Computed values

Compound & Space group & Theory & Calculated VBM–CBM gap [eV] & lab value \\
\hline
rhombohedral AlInSe6Zn3 & #146 & HSE06 hybrid DFT & 2.35 & - \\
monoclinic Ca5O6Zn & #12 & r2SCANh & 5.08 & - \\
monoclinic HgMg2Se3 & #9 & HSE06 hybrid DFT & 2.15 & - \\
orthorhombic H4Li2Mg & #55 & HSE06 hybrid DFT & 4.56 & - \\
monoclinic AlBaCaF7 & #13 & r2SCAN meta-GGA & 8.19 & - \\
rhombohedral AsGaSZn & #160 & r2SCAN meta-GGA & 1.49 & - \\
K4Hf5O12 & P-3m1 & G0W0 with spin-orbit coupling & 5.39 & - \\
tetragonal AlInP2 & #115 & DD-r2SCANH with spin-orbit coupling & 2.41 & Al0.5In0.5P (alloy, F-43m): smallest direct gap = 2.69 eV (film, 5 K) \\
tetragonal GeIn2Se & #122 & TASK & 0.76 & - \\
triclinic BaO12Sc2Te4 & #2 & r2SCANh & 4.67 & - \\
tetragonal BCaN3Sr2 & #123 & DD-RSH-CAM with spin-orbit coupling & 2.16 & - \\
orthorhombic GeO16Sn7 & #71 & HSE06 hybrid DFT & 2.93 & - \\